HoAu3 (Pmmn, #59) by GGA-PBE -> a 5.037 Å, unit cell dimension b 6.178 Å, c-axis lattice parameter 5.136 Å [observed: a = 4.966, b = 6.06, c = 5.086 Å (diffraction, on the paper's own axes)]